DFT results

Formula	Symmetry	Case	Functional	Result	experiment
ordered ZnSe<sub>0.25</sub>S<sub>0.75</sub>	P-43m, no. 215	under 5 GPa	PBEsol	unit-cell edge length a 5.324 angstrom; mass per unit volume 4.805 g/cm^3; mean nearest-neighbor separation 2.295 angstrom; minimum first-shell distance around S 2.285 angstrom; longest center-to-vertex distance in the S coordination polyhedron 2.285 angstrom; volumetric strain -5.662 %	-
ZrTi<sub>2</sub>N<sub>3</sub>	P-3m1, no. 164	-	PBEsol	unit-cell edge length a 3.060 angstrom; c lattice constant 7.492 angstrom; mass per unit volume 6.258 g/cm^3; mean nearest-neighbor separation 2.145 angstrom	-
BaSr<sub>2</sub>Mn<sub>6</sub>O<sub>12</sub>	P3, no. 143	-	PBE+U	unit-cell edge length a 9.531 angstrom; c lattice constant 3.269 angstrom	-
CoAu3AgCd3	P4mm	-2.4% uniaxial strain along [001]	PBE	unit-cell edge length a 4.316 angstrom; c lattice constant 7.792 angstrom; mass per unit volume 12.52 g/cm^3; mean nearest-neighbor separation 2.863 angstrom; minimum first-shell distance around Co 2.789 angstrom; longest center-to-vertex distance in the Co coordination polyhedron 3.052 angstrom	-
erbium niobate	I-4m2, no. 119	+1.5% biaxial strain parallel to (001)	PBEsol	unit-cell edge length a 4.053 angstrom; c lattice constant 10.61 angstrom; mass per unit volume 6.176 g/cm^3; mean nearest-neighbor separation 2.012 angstrom; minimum first-shell distance around O 1.946 angstrom; longest center-to-vertex distance in the O coordination polyhedron 2.146 angstrom	-
tin carbide	P6<sub>3</sub>mc, no. 186	+1% biaxial strain parallel to (0001)	r2SCAN	unit-cell edge length a 3.604 angstrom; c lattice constant 11.63 angstrom; mass per unit volume 6.636 g/cm^3; mean nearest-neighbor separation 2.193 angstrom; minimum first-shell distance around Sn 2.190 angstrom; longest center-to-vertex distance in the Sn coordination polyhedron 2.201 angstrom	-
hexagonal BaTiO3	P63/mmc	-3% biaxial strain in the (0001) plane	PBE	unit-cell edge length a 5.601 angstrom; c lattice constant 14.30 angstrom; mass per unit volume 5.977 g/cm^3; mean nearest-neighbor separation 2.133 angstrom; minimum first-shell distance around O 1.947 angstrom; longest center-to-vertex distance in the O coordination polyhedron 2.003 angstrom	unstrained BaTiO3 (P63/mmc): a = 5.724, c = 13.965 Å (296 K, diffraction); unstrained BaTiO3 (hexagonal, P63/mmc): density 5.806 g/cm³
Li2CuGaAs2	R3m	at 10 GPa	PBEsol	unit-cell edge length a 3.967 angstrom; mass per unit volume 5.585 g/cm^3; mean nearest-neighbor separation 2.357 angstrom; mean bond length between the Ga site and its 4 nearest neighbours 2.459 angstrom	-
magnesium silicon arsenide	R-3m, no. 166	+2% biaxial strain parallel to (0001)	PBEsol	unit-cell edge length a 3.699 angstrom; c lattice constant 19.37 angstrom; mass per unit volume 4.391 g/cm^3; mean nearest-neighbor separation 2.618 angstrom; minimum first-shell distance around Mg 2.809 angstrom; longest center-to-vertex distance in the Mg coordination polyhedron 2.809 angstrom	-
ordered In<sub>0.5</sub>Al<sub>0.5</sub>P	P3m1, no. 156	-0.5% biaxial strain parallel to (0001)	PBE	unit-cell edge length a 4.021 angstrom; c lattice constant 13.35 angstrom; mass per unit volume 3.621 g/cm^3; mean nearest-neighbor separation 2.443 angstrom; minimum first-shell distance around P 2.380 angstrom; longest center-to-vertex distance in the P coordination polyhedron 2.582 angstrom	-
Ag<sub>3</sub>Zn<sub>3</sub>InSn	Pm, no. 6	-	PBEsol	unit-cell edge length a 3.184 angstrom; cell length b 8.327 angstrom; c lattice constant 5.512 angstrom; mass per unit volume 8.558 g/cm^3; mean nearest-neighbor separation 2.746 angstrom; conventional unit-cell parameter β 90.02 degrees	-
HfTi3O8	P2/m	+2.4% biaxial strain in the (001) plane	PBE	unit-cell edge length a 4.804 angstrom; cell length b 3.121 angstrom; c lattice constant 9.126 angstrom; mass per unit volume 5.461 g/cm^3; mean nearest-neighbor separation 1.997 angstrom; minimum first-shell distance around Ti 1.987 angstrom	-